First-principles data

crystal	space group	system	method	remark	result	experimental value
Sc2SnN	P63/mmc	-	GGA-PBEsol	-	lowest zone-center optical phonon frequency (negative if imaginary) 64.06 cm^-1	-
Mg3HfTi2Pd6	Cmmm	-	HSE06	-	DOS within ~0.4 eV of EF 0.513 states/eV per atom	-
Pb3STe2	C2/m	-	evGW0@r2SCAN	-	calculated band gap 0.81 eV	-
CaPdRuGe2	I-4m2	neutral calcium vacancy defect, supercell of 25 atoms	r2SCAN+SOC	-	DOS within ~0.4 eV of EF 0.402 states/eV per atom	-
Nb3Rh	Fm-3m	-	r2SCAN+SOC	-	average volume per atom 16.7 Å³ per atom	Nb3Rh (Pm-3n): volume 16.73 Å³/atom (diffraction)
In6Al2P5Sb3	Pm	neutral phosphorus vacancy defect (site 4 of 5), supercell of 32 atoms	HSE06	-	calculated E_gap (HOMO-LUMO) 0.000 eV	-
YPt2Al	P63/mmc	(10-10)-oriented surface, film thickness 7.5 Å	MVS	-	calculated band gap 0.00 eV	-
LiBaBO3	P21/c	germanium-on-boron substitution, 1 of 8 replaced	GGA-PBEsol	-	net spin magnetic moment per cell 1 μB; highest spin magnetic moment among all atomic sites 0.123 μB	-
NaLi5O6	R32	-	HSE06	-	effective mass of electrons 0.67 m0	-
Hf2NbSnS8	P2/m	-	rVV10	-	lowest zone-center optical phonon frequency (negative if imaginary) 37.51 cm^-1	-
Fe3Pd4Ni	C2/m	Co substituting for Fe (next to 4 Fe and 8 Pd), 1 in 12	GGA-PBEsol	-	DOS within ~0.4 eV of EF 0.875 states/eV per atom; electron spin polarization in an energy window around EF -58.02 %; net spin magnetic moment per cell 43.08 μB; highest spin magnetic moment among all atomic sites 3.169 μB	-
ScZrSnC	P-6m2	(11-20)-oriented surface, film thickness 6.7 Å	GGA-PBEsol	-	DOS within ~0.2 eV of EF 0.651 states/eV per atom	-
Ti6Ir5	Cmmm	neutral iridium vacancy defect (site 1 of 3), Ir-rich case, periodic cell with 33 atoms	HSE06	doubtful: it includes the strain energy of another functional's geometry	formation enthalpy 2.83 eV	-
KNaZnO2	C2/c	(001)-oriented surface, film thickness 8.9 Å	SCAN+rVV10	doubtful: it includes the strain energy of another functional's geometry	γ_surf 0.67 J/m^2	-
Mg2RhAl3	R-3m	gold-on-rhodium substitution, 1 of 4 replaced	r²SCAN	-	lattice parameter along the a axis 5.289 Å; lattice parameter c 12.58 Å; ⟨d⟩ from the doped site to its 6 NNs 2.651 Å; relative change in volume per atom 1.692 %	-
Hf2TiNi	P4/mmm	(110)-oriented surface, film thickness 4.4 Å	r²SCAN	-	⟨dNN⟩ 2.557 Å; vertical distance between the film's topmost and bottommost nuclei 2.259 Å; shortest interatomic distance d_min 2.501 Å	-